{"formula": "CoRu3GeSi3", "sg": "Pm, #6", "xc": "WC", "average DOS within approximately ±0.2 eV of the Fermi level [states/eV per atom]": 0.580, "spin polarization near the Fermi level [%]": -0.12, "max. atomic spin moment ms [μ_B]": 0.374}
{"formula": "K2La2V3O10", "sg": "I4/mmm, #139", "xc": "CHGNet 0.3.0 (machine-learned potential)", "bulk modulus [GPa]": 70}
{"formula": "SnGeSTe", "sg": "R3m, #160", "case": "strained +2.25% in shear between [1-100] and [0001]", "xc": "optB88-vdW", "hole conductivity effective mass (directional harmonic mean) [m_0]": 0.128}
{"formula": "GaAlP2", "sg": "Pmn21", "case": "+3% biaxial strain in the (001) plane", "xc": "PBE", "cell volume per atom [Å3/atom]": 21.8}
{"formula": "AgAuTe", "sg": "Cmcm, #63", "case": "uniaxial [001] strain of -4.5%", "xc": "PET-OMat-S+D3(BJ) (machine-learned potential)", "remark": "doubtful: it relaxed to a cell whose proportions differ from the given one's by over 8%; without LO-TO splitting", "highest optical phonon frequency at Γ [cm⁻¹]": 183}
{"formula": "InGa2PAs2", "sg": "P3m1, #156", "case": "uniaxial [11-20] strain of +3%", "xc": "PBE", "lowest zone-centre optic mode frequency (negative when imaginary) [cm⁻¹]": 45.28}
{"formula": "Rb2K2Mn3O5", "sg": "P-1, #2", "xc": "PBE+U", "unit-cell parameter a [Å]": 6.406, "lattice constant b [Å]": 8.988, "unit-cell parameter c [Å]": 9.069}
{"formula": "CdHgS2", "sg": "P3m1, #156", "case": "biaxially strained by -1.2% in the (10-10) plane", "xc": "HSE06@PBE", "calculated bandgap energy [eV]": 1.15}
{"formula": "SnGe3", "sg": "R3m, #160", "xc": "PET-OMat-S (machine-learned potential)", "cell volume per atom [Å3/atom]": 27.1}
{"formula": "HfMoSeTe3", "sg": "P3m1, #156", "case": "biaxially strained by -1% in the (0001) plane", "xc": "rev-vdW-DF2", "unit-cell parameter a [Å]": 3.608, "unit-cell parameter c [Å]": 13.84, "ρ_calc [g/cm³]": 7.834, "⟨dNN⟩ [Å]": 2.736, "minimum first-shell distance around Hf [Å]": 2.644, "longest Hf–X distance (X = first-shell neighbor) [Å]": 2.895}
{"formula": "scandium tantalate (ScTaO4)", "sg": "P-4m2, #115", "case": "at 2.5 GPa", "xc": "LAK", "hole conductivity effective mass (directional harmonic mean) [m_0]": 1.181}
{"formula": "Ge7Si3", "sg": "R3m, #160", "case": "at 1 GPa", "xc": "LDA", "hole conductivity effective mass (directional harmonic mean) [m_0]": 0.122}
{"formula": "Mg2FeNb2O8", "sg": "C2/c, #15", "xc": "PBE+U", "cell volume per atom [Å3/atom]": 11.7}
{"formula": "cubic spinel lithium manganese oxide", "observed": "volume = 9.98 Å³/atom (diffraction)", "xc": "PBEsol", "cell volume per atom [Å3/atom]": 9.3}
{"formula": "Nb3V2CN4", "sg": "Amm2, #38", "xc": "PBEsol", "average DOS within approximately ±0.2 eV of the Fermi level [states/eV per atom]": 0.413}
{"formula": "In3Te2S", "sg": "I4/mmm, #139", "case": "at 3 GPa", "xc": "PBEsol", "average DOS within approximately ±0.2 eV of the Fermi level [states/eV per atom]": 0.414}
{"formula": "PbGeSi2O8", "sg": "C2", "xc": "r2SCAN", "formation energy [eV per atom]": -2.10}
{"formula": "Ga2TeSe", "sg": "R3m", "xc": "LDA", "cell volume per atom [Å3/atom]": 26.2}
{"formula": "Ge2BiGaTe5", "sg": "R3m, #160", "case": "at 3 GPa", "xc": "rev-vdW-DF2", "cell volume per atom [Å3/atom]": 27.4}
{"formula": "Ir3In", "sg": "Pm-3m", "xc": "rev-vdW-DF2", "lowest zone-centre optic mode frequency (negative when imaginary) [cm⁻¹]": 87.18}
{"formula": "BST50 (BaSrTi2O6)", "sg": "I4mm, #107", "case": "biaxially strained by -2.4% in the (001) plane", "xc": "PBEsol", "E_strained − E_unstrained [meV/atom]": 14.92, "average in-plane normal stress (+ tensile, − compressive) [GPa]": -7.828}
{"formula": "In2GaP2As", "sg": "Imm2", "xc": "PBE", "remark": "doubtful: it includes the strain energy of another functional's geometry", "formation energy [eV per atom]": -0.28}
{"formula": "iron germanium sulfide (Fe2GeS4)", "sg": "Fd-3m, #227", "case": "biaxially strained by +1.6% in the (001) plane", "xc": "PBEsol", "ρ_calc [g/cm³]": 4.586, "⟨dNN⟩ [Å]": 2.266, "minimum first-shell distance around S [Å]": 2.243, "longest S–X distance (X = first-shell neighbor) [Å]": 2.404, "strain along the (001) plane normal [%]": -1.522}
{"formula": "YFe3Ga2", "sg": "P6/mmm, #191", "xc": "PBE", "max. atomic spin moment ms [μ_B]": 2.050}
{"formula": "Ta2NbCN2", "sg": "Imm2, #44", "case": "biaxially strained by -1% in the (001) plane", "xc": "PET-OMat-S (machine-learned potential)", "cell volume per atom [Å3/atom]": 11.7}
{"formula": "In2TeS", "sg": "Ama2, #40", "xc": "LDA", "cell volume per atom [Å3/atom]": 26.7}
{"formula": "SnSiSe4", "sg": "C2, #5", "case": "biaxially strained by -4.5% in the (010) plane", "xc": "HSE06@PBE", "calculated bandgap energy [eV]": 1.57}
{"formula": "orthorhombic germanium selenide", "case": "uniaxial [001] strain of -1.5%", "observed": "unstrained GeSe (Pnma): smallest direct gap = 1.15 eV (single crystal, room-temperature absorption)", "xc": "GW (G0W0 from PBEsol)", "calculated smallest direct gap [eV]": 1.057}
{"formula": "spinel MnIn2O4", "xc": "PET-OMat-S (machine-learned potential)", "remark": "without LO-TO splitting", "highest optical phonon frequency at Γ [cm⁻¹]": 552}
{"formula": "SnGeO4", "sg": "Cmmm, #65", "case": "uniaxial [010] strain of -1.2%", "xc": "rigid-ion Morse (force field)", "E_strained − E_unstrained [meV/atom]": 2.300, "axial stress under uniaxial loading (tensile positive) [GPa]": -5.856}
{"formula": "antimony (Sb)", "sg": "P6_3/mmc, #194", "xc": "PBE+D3(BJ)", "average DOS within approximately ±0.2 eV of the Fermi level [states/eV per atom]": 0.665, "average Fermi velocity [10⁵ m/s]": 11.26, "ΔE relative to R-3m [meV/atom]": 218.0}
{"formula": "YIn2N3", "sg": "P-3m1", "xc": "PBE", "bulk modulus [GPa]": 156}